Compound; Symmetry; Functional; Result; observed
Cu2Na2Se4U; C2/m; r2SCAN meta-GGA; "electron density-of-states effective mass 8.3 m_e; effective conduction band density of states (300 K) 6e+20 cm⁻³; energy distance to the next-lowest conduction band with the same spin orientation 0.16 eV; m_h 1.4 m_e; hole DOS effective mass 5.1 m_e; effective density of states at the valence band edge at room temperature 2.9e+20 cm⁻³"; -
CeOPRu; P4/nmm; r2SCAN meta-GGA; "mean Ce Bader volume 17.7 Å³; mean Ru Bader volume 16.4 Å³; mean P Bader volume 18.4 Å³; mean O Bader volume 12.4 Å³"; -
AuScZn3; Imm2; r2SCAN meta-GGA; "avg. Bader charge (Sc) 1.56 e; avg. Bader charge (Au) -1.25 e; avg. Bader charge (Zn) -0.10 e"; -
Mg2SnBi; Cmcm; HSE06 hybrid DFT; calculated fundamental gap including spin–orbit effects 0.00 eV; -
Mn15O20Br6; Fm-3m; r2SCAN+U; incompressibility 129 GPa; -
ClLuO; R-3m; r2SCAN+rVV10; formation enthalpy -3.46 eV atom⁻¹; formation enthalpy = -976.9 kJ/mol (powder, average of published experimental values)
AgAu2Y2; P4/mbm; r2SCAN meta-GGA; "ε_2^inter(0.5 eV) 74; ε_2^inter(0.75 eV) 45; ε_2^inter(1 eV) 24; ε_2^inter(1.25 eV) 20; ε_2^inter(1.5 eV) 19; ε_2^inter(2 eV) 9.9"; -
CsF7Xe; P213; r2SCAN shifted to the HSE06 gap; "zero-frequency electronic refractive index 1.73; ion-clamped dielectric constant 2.98; n at 589 nm 1.77; V_d 21; direct optical absorption onset E_onset at 1 μm⁻¹ 4.90 eV; calculated absorption onset relative to the band gap 0.03 eV"; -